Computed values

With r2SCAN+SOC, we obtain for a neutral H interstitial in Pt3B (space group P2221) (32-atom cell, Pt-rich) (remark: doubtful: it includes the strain energy of another functional's geometry) a formation energy of 0.28 eV. Calculations on tin at the carbon position (SnC) in orthorhombic CN₄Si₂ (space group Aea2) (1 in 4) with HISS+SOC yield a theoretical largest E_g near the Fermi energy of 3.910 eV and a theoretical E_LUMO − E_HOMO of 3.910 eV. Calculations on a neutral arsenic vacancy (VAs) in tetragonal As₂GaPd₇ (space group I4/mmm) (30-atom cell, from the pure elements) with PET-OMat-S (machine-learned potential) yield a formation energy of 1.92 eV. Calculations on the (112̄0) surface of trigonal Cu₃P₂Y (space group P3̄m1) (3.9 Å film) with r²SCAN yield an E_vac − E_CBM of 3.96 eV. With r²SCAN, we obtain for the (110) surface of Ag4SnSb (space group P4/mmm) (10.5 Å film) a work function of 4.40 eV. Calculations on trigonal CoMn (space group P3̄m1) with r²SCAN yield a volume per atom of 10.1 Å³ per atom. With HISS, we obtain for the (010) surface of orthorhombic IrO₈V₂W (space group Imm2) (9.9 Å film) a net spin moment of 0.19 Bohr magnetons per atom. With r2SCAN+rVV10, we obtain for silver at the platinum position (AgPt) in tetragonal AlPd₂Pt (space group I4/mcm) (1 in 8) a N(E) within ~0.4 eV of E_F of 0.510 states/eV per atom. With r²SCAN, we obtain for gallium at the tin position (GaSn) (site 1 of 3) in orthorhombic AuSb₃Sn₄ (space group Pmn2₁) (1 in 16) an a-axis length of 9.072 Å, a b-axis length of 7.961 Å, a c-axis lattice parameter of 7.637 Å, an average distance from the impurity site to the 4 nearest atoms of 2.675 Å and an atomic volume change ΔΩ/Ω_0 of -1.511 %. Calculations on chalcopyrite copper gallium diselenide (space group I4̄2d) with r²SCAN yield an a-axis length of 5.612 Å and a c-axis lattice parameter of 11.09 Å. As measured, it has a = 5.6 Å (chalcopyrite, X-ray diffraction). Calculations on the (10-10) surface of Au3Cu (space group P63/mmc) (9.7 Å film) with GGA-PBEsol (remark: doubtful) yield a N(E) within ~0.2 eV of E_F of 0.309 states/eV per atom. With PET-MAD-S 1.6+D3(BJ) (machine-learned potential), we obtain for chalcopyrite silver aluminum selenide (space group I4̄2d) a volume per atom of 24.1 Å³ per atom. Experiment gives AgAlSe2 (I-42d) a volume of 23.83 Å³/atom (diffraction). Calculations on the (100) surface of monoclinic CoIr₂ (space group C2/m) (14.0 Å film) with BLYP (remark: doubtful: it includes the strain energy of another functional's geometry) yield a surface energy σ of 2.20 J/m2. Calculations on a (101) film of Ta3WRu2 (about 9 Å thick ({310} on the underlying cubic axes)) with HSE03 yield a theoretical E_g of 0.00 eV. With PBEsol+DMFT, we obtain for WPd2Ag (space group P4/mmm) a largest persistent d-electron local moment in the paramagnet of 0.000 μ_B and a largest instantaneous d-shell moment m_inst of 0.755 μ_B. With r²SCAN, we obtain for a neutral Pd vacancy (site 2 of 2) in Pd2AgB (space group R3m) (28-atom cell) a mean outward NN displacement Δr around the defect of -0.005 Å and a maximum change in position of a host atom of 0.095 Å.